Computed values

| compound | symmetry | case | method | calculated band gap [eV] | lab value |
|---|---|---|---|---|---|
| AuSrAs | P-6m2 | (11-20)-oriented surface, 4.4 Å thick | optPBE-vdW | 0.36 | - |
| Ti4Ru5Sn | P4/mmm | (101) surface, 9.0 Å film | HISS | 0.00 | - |
| Mo3RbSe3 | P63/m | (0001)-oriented surface, 11.2 Å thick | HLE16 | 0.00 | - |
| Mg2Cd2Hg4Te7Se | I4mm | - | r2SCAN meta-GGA | 0.00 | - |
| NbWMo4 | Cmm2 | (100) surface, 6.3 Å film | rev-vdW-DF2 | 0.00 | - |
| Sc3SiSe | P21/m | - | DFT (PBEsol) | 0.00 | - |
| SnTi2N | - | film, in (11-20) orientation,, film thickness ~8 Å, plane indexed on the ordered lattice, Si replacing the outermost Sn atoms | DFT (PBEsol) | 0.00 | - |
| Sr8SiGe3O16 | P1 | - | sX-LDA | 5.32 | - |
| IrV2Ti | Ama2 | (110)-oriented surface, 9.8 Å thick | HSE06 hybrid DFT | 0.00 | - |
| Al2GaInN4 | C2/m | - | HSE06 hybrid DFT | 3.38 | - |
| ZnBa | - | film, in (110) orientation,, ~11 Å thick, outermost Ba replaced by La | HSE06 hybrid DFT | 0.00 | - |
| Nb2Co2GaAs | I-42d | - | HSE06 hybrid DFT | 1.13 | - |
| CGeSi3 | Imm2 | - | DFT (PBEsol) | 0.00 | - |
| Al4RuMo | Cmmm | (010)-oriented surface, 16.9 Å thick | r2SCAN meta-GGA | 0.00 | - |
| SnPbSTe | Cm | (010)-oriented surface, 6.4 Å thick | HSE06 hybrid DFT | 0.97 | - |
| Sc6AsP2Sb3 | C2/m | - | HSEsol+SOC | 0.00 | - |
| MoWS3Se | C2/m | 2D sheet, 1L nanosheet | HSEsol | 2.10 | - |
| Nb2Cu | - | (001) film, about 9 Å thick, with Cr for the outermost Nb | v2-sregTM | 0.00 | - |
| Ru4NbTi3 | P4/mmm | (110)-oriented surface, 4.3 Å thick | HSE06 hybrid DFT | 0.00 | - |
| TlK2Br3 | Immm | (001)-oriented surface, 20.9 Å thick | HSE06 hybrid DFT | 4.34 | - |
| Pt3Ca4 | R-3m | (10-11)-oriented surface, 8.3 Å thick | WC | 0.00 | - |
| ZnRhSr | P4/nmm | (100)-oriented surface, 6.7 Å thick | HSE03 | 0.00 | - |
| Sn3SSe5 | P31m | - | B3PW91 | 1.86 | Sn3SSe5 (alloy, P-3m1): optical gap = 1.41 eV (300 K, piezoreflectance) |
| CuWTa2 | - | film, in (110) orientation,, ≈9-Å-thick layer | DFT (PBEsol) | 0.00 | - |
| HgZnCd4S6 | Cm | - | optB88-vdW | 0.86 | - |
| SnTa | P213 | (001)-oriented surface, 8.1 Å thick | HSE06 hybrid DFT | 0.00 | - |
| CdZnSn2Sr2Sb4 | Cm | - | r2SCAN meta-GGA | 0.00 | - |
| Cr2CdBaO8 | I-4m2 | - | DFT (PBEsol) | 2.12 | - |
| CoW | R-3m | (11-20)-oriented surface, 8.0 Å thick | HSE06 hybrid DFT | 0.00 | - |
| AsSe2 | C2/m | 2D sheet, 1L nanosheet | HSE06+D3 | 1.45 | - |
| CoSr3C3P3 | P63/m | - | HSE06 hybrid DFT | 0.58 | - |
| Ca2TeCl2 | P-3m1 | (11-20) surface, 9.0 Å film | HSE03 | 3.20 | - |